DFT results

DD-r2SCANH gives tetragonal BaNbNO2 (space group No. 99) a calculated bandgap energy of 3.0 eV. Experiment gives BaNbNO2 (Pm-3m) a band gap of 2.0 eV (powder, diffuse reflectance). r2SCAN predicts that orthorhombic Ti3C (space group No. 71) (remark: without LO-TO splitting) has an ω_max(Γ) of 678 1/cm.